{"compound": "Cs2BiSbO4", "space_group": "#5", "method": "MACE-MPA-0+D3(BJ) (machine-learned potential)", "remark": "doubtful: it relaxed to a cell whose proportions differ from the given one's by over 8%", "cell volume per atom [Å³ per atom]": 23.6}
{"compound": "Sc2Ir11AuIn2", "space_group": "#139", "method": "LDA (VWN)", "DOS within ~0.4 eV of EF [states/eV per atom]": 0.934}
{"compound": "Mg3S2Te", "space_group": "Immm", "method": "GGA-PBEsol", "cell volume per atom [Å³ per atom]": 20.2}
{"compound": "vysotskite (palladium sulfide)", "space_group": "#84", "system": "+1.2% [100] uniaxial strain", "observed": "unstrained PdS (P42/m): volume = 17.07 Å³/atom (diffraction)", "method": "r²SCAN", "cell volume per atom [Å³ per atom]": 17.4}
{"compound": "NbMoCo", "space_group": "#107", "method": "r²SCAN", "DOS within ~0.2 eV of EF [states/eV per atom]": 0.970, "mean carrier speed at the Fermi energy [10⁵ m/s]": 3.927}
{"compound": "W2CoPt", "space_group": "#47", "method": "r²SCAN", "DOS within ~0.2 eV of EF [states/eV per atom]": 0.594, "mean carrier speed at the Fermi energy [10⁵ m/s]": 4.371, "spin polarisation of the electronic states near the Fermi level [%]": 6.42, "isotropic shear modulus μ (Hill approximation) [GPa]": 119.7, "E_VRH [GPa]": 313.9, "highest spin magnetic moment among all atomic sites [Bohr magnetons]": 1.256}
{"compound": "B19 TiPt", "system": "+2% equibiaxial strain in (100)", "method": "GGA-PBEsol", "DOS within ~0.2 eV of EF [states/eV per atom]": 1.102, "mean carrier speed at the Fermi energy [10⁵ m/s]": 2.931, "strain energy per atom [meV atom⁻¹]": 12.09, "average in-plane stress (tensile positive) [GPa]": 6.177}
{"compound": "In2Ga3P4Sb", "space_group": "Cm", "method": "HSE", "calculated Eg^dir [eV]": 1.409}
{"compound": "Ca2TeF2", "space_group": "P-3m1", "system": "-0.5% biaxial strain in the (11-20) plane", "method": "r²SCAN", "strain energy per atom [meV atom⁻¹]": 0.340, "average in-plane stress (tensile positive) [GPa]": -0.526}
{"compound": "PtPbH6", "space_group": "#166", "method": "HSE", "remark": "doubtful: it includes the strain energy of another functional's geometry", "E_f [eV atom⁻¹]": 0.00}
{"compound": "TaNb2Mo8", "space_group": "#12", "system": "+1% equibiaxial strain in (001)", "method": "r²SCAN", "calculated band gap Eg [eV]": 0.00}
{"compound": "Ba2LaRuO6", "space_group": "#148", "system": "+1% [0001] uniaxial strain", "method": "evGW@r2SCAN", "calculated band gap Eg [eV]": 2.48}
{"compound": "ScCoBC", "space_group": "#25", "method": "HSE", "DOS within ~0.4 eV of EF [states/eV per atom]": 0.318}
{"compound": "C26H18N4Ni", "space_group": "Cmc21", "observed": "a = 20.428, b = 12.905, c = 6.973 Å (150 K, diffraction, on the paper's own axes)", "method": "r2SCAN+rVV10", "lattice parameter a [angstrom]": 20.31, "unit-cell edge length b [angstrom]": 12.75, "c-axis lattice parameter [angstrom]": 6.836, "D_calc [g/cm^3]": 1.671, "average nearest-neighbor distance [angstrom]": 1.171, "shortest C–X distance (X in the first shell) [angstrom]": 1.081}
{"compound": "Ag4Co3IrTe8", "space_group": "#166", "method": "SevenNet-l3i5 (machine-learned potential)", "E_f [eV atom⁻¹]": -0.05}
{"compound": "Ba2HfFeO6", "space_group": "#225", "method": "r²SCAN", "remark": "doubtful", "elastic tensor component C11 [GPa]": 154.6, "elastic tensor component C12 [GPa]": 167.4, "elastic tensor component C44 [GPa]": 108.1}
{"compound": "Ti3N2", "space_group": "#167", "system": "fixed Zr3N2 cell", "method": "GGA-PBEsol", "DOS within ~0.2 eV of EF [states/eV per atom]": 0.610}
{"compound": "NbMoF6", "space_group": "P4/mmm", "method": "GGA-PBEsol", "remark": "doubtful: the cell isn't fully relaxed", "net magnetization [μB per atom]": 0.17}
{"compound": "tungsten ditelluride", "space_group": "#187", "system": "-1% equibiaxial strain in (0001)", "observed": "unstrained WTe2 (orthorhombic, Pmn21): density = 9.49 g/cm³", "method": "r2SCAN+rVV10", "lattice parameter a [angstrom]": 3.513, "c-axis lattice parameter [angstrom]": 29.17, "D_calc [g/cm^3]": 9.351, "average nearest-neighbor distance [angstrom]": 2.720, "shortest W–X distance (X in the first shell) [angstrom]": 2.720, "longest W–neighbour distance in the first coordination sphere [angstrom]": 2.721}
{"compound": "NbMo3Co3", "space_group": "#187", "system": "-1.5% [11-20] uniaxial strain", "method": "r²SCAN", "DOS within ~0.2 eV of EF [states/eV per atom]": 0.894, "strain energy per atom [meV atom⁻¹]": 3.240, "applied uniaxial stress (σ > 0 for tension) [GPa]": -5.544}
{"compound": "Tl2RuCl2Br4", "space_group": "C2/m", "method": "MACE-MPA-0 (machine-learned potential)", "E_f [eV atom⁻¹]": -0.79}
{"compound": "WSn2S4Se2", "space_group": "#187", "method": "r2SCAN+D3(BJ)", "D_calc [g/cm^3]": 5.765, "average nearest-neighbor distance [angstrom]": 2.574, "lattice parameter a [angstrom]": 3.483, "c-axis lattice parameter [angstrom]": 19.40, "⟨d⟩ from the Sn site to its 6 NNs [angstrom]": 2.576}
{"compound": "B1 aluminum nitride", "system": "+1.5% [001] uniaxial strain", "method": "GGA-PBEsol", "hole eff. mass (directional harmonic avg.) [m_e]": 0.611, "strain energy per atom [meV atom⁻¹]": 2.057, "applied uniaxial stress (σ > 0 for tension) [GPa]": 5.192}
{"compound": "Ca2MgAg4Ga3", "space_group": "#115", "method": "rMS-RPBEl", "remark": "doubtful: it includes the strain energy of another functional's geometry", "E_f [eV atom⁻¹]": -0.32}